Simulation summary

r2SCAN run on NbO4Ti (C2/m) finished: formation energy per atom = -3.1 eV/atom
BEEF-vdW run on rhenium oxytetrafluoride (C2/c) finished: maximum local spin moment = 0.808 Bohr magnetons
LDA run on fluorite-type iron disilicide, (111)-plane biaxial strain: +1.5% finished: electronic density of states near the Fermi level (within about 0.2 eV) = 0.849 states/eV per atom, avg. Fermi velocity vF = 4.080 10⁵ m/s
HSE06 run on K2Li2P2Sr (R-3m), (0001)-plane biaxial strain: -2% finished: calculated bandgap = 0.0 eV
BEEF-vdW run on C12H36Cl12O6S6Tc3 (P-1), under 3 GPa pressure finished: net spin moment = 0.1 μB per atom
LDA run on F6NO2Sb (Cmmm), under 8 GPa pressure finished: calculated minimum direct band gap = 3.975 eV
LDA run on CNNbTa (R-3m) (remark: doubtful: it includes the strain energy of another functional's geometry) finished: formation energy per atom = -1.0 eV/atom
HSE06 run on BaO6PbZr2 (Pmm2) finished: calculated minimum direct band gap = 4.885 eV
rev-vdW-DF2 run on Mn6NiBi2 (P-62m), -2% biaxial strain in the (10-10) plane finished: net spin moment = 0.0 μB per atom
r2SCAN run on Ag2BaHfS2SeTe (P1) (remark: doubtful: it includes the strain energy of another functional's geometry) finished: formation energy per atom = -1.2 eV/atom
PBEsol run on Al6Cu3Pt (P3m1) finished: volume = 15 A^3/atom
r2SCAN+rVV10 run on AlInPt2Ta2 (P-4m2) finished: volume = 19 A^3/atom
r2SCAN run on C6HfMo2W4Zr (Pm) finished: theoretical density = 12.77 g cm⁻³, mean nearest-neighbour distance = 2.162 angstrom, a-axis length = 5.318 angstrom, cell length b = 3.069 angstrom, unit-cell edge length c = 10.27 angstrom, β (conventional cell) = 99.97 degrees
EV93 run on AlGaIn6O8Pt (F-43m) finished: calculated bandgap = 1.2 eV
HSE06 run on BRh3Y (Pm-3m), keeping the ScRh3B lattice finished: calculated bandgap = 0.0 eV; vs expt.: unstrained BRh3Y (Pm-3m): band gap = 0 eV (a metal, no gap)
PBEsol run on Zn8Ge (I4/mmm) finished: minimum optical phonon frequency ω_min at the Γ point (imaginary modes negative) = 65.91 1/cm
PBEsol run on MnNb5 (Cmmm) finished: electronic density of states near the Fermi level (within about 0.2 eV) = 0.949 states/eV per atom
r2SCAN+D3(BJ) run on TaMo4Se10 (P1), at 4.5 GPa finished: volume = 19 A^3/atom
PET-OMat-S (machine-learned potential) run on Ag3BiSe4 (Pmn21) finished: volume = 29 A^3/atom
PBEsol run on BrF2Rb (R-3m) finished: hole conductivity effective mass (directional harmonic mean) = 2.683 m_e, elastic constant C11 = 21.24 GPa, elastic constant C12 = 12.03 GPa, elastic constant C13 = 13.59 GPa, elastic constant C33 = 23.36 GPa
MACE-MPA-0 (machine-learned potential) run on AgS2Sm (R-3m) finished: elastic constant C44 = 7.68 GPa, Poisson's ratio (Hill) = 0.377, longitudinal sound speed in the polycrystalline material = 3.594 km s⁻¹, vt (polycrystal) = 1.600 km s⁻¹, Debye characteristic temperature from elastic data = 190.8 K
PBEsol run on aluminum selenide (Pna21) finished: calculated minimum direct band gap = 0.982 eV; vs expt.: Al2Se3 (wurtzite, P63mc): band gap = 3.1 eV (298 K)
PET-OMat-S (machine-learned potential) run on AlNi4Sc2Si3 (P-4m2) finished: VRH shear modulus G = 51.59 GPa, VRH-averaged elastic modulus E = 137.7 GPa, elastic constant C11 = 190.4 GPa, elastic constant C12 = 91.70 GPa, elastic constant C13 = 124.2 GPa, elastic constant C33 = 196.6 GPa
PBEsol run on Ag2S8TiY2Zr (C2/m) finished: volume = 22 A^3/atom